First-principles data

formula; space group; case; measured; functional; volume [Å3/atom]
B20 PdGa; -; -; volume 14.68 Å³/atom (295 K, diffraction); DFT-PBEsol; 14.5
Cd2ZnTe3; Cmc21; -; -; PET-OMat-S (machine-learned potential); 34.0
Ge₂S₃Se; Cm, #8; -; -; vdW-DF3-opt1; 25.8
Sr₃CaS₄; Cmmm, #65; -; -; SevenNet-l3i5 (machine-learned potential); 26.8
B₅N₂P₂As; I4̄m2, #119; -; -; MACE-MPA-0 (machine-learned potential); 9.7
Ga₂PN; P4̄m2, #115; -; -; DFT-r2SCAN; 15.4
beta-InSe; P6₃/mmc, #194; -1% uniaxial strain parallel to [112̄0]; -; HSE06+D3; 30.1
In₅NP₂As₂; R3m, #160; -; -; PET-MAD-S 1.6+D3(BJ) (machine-learned potential); 24.2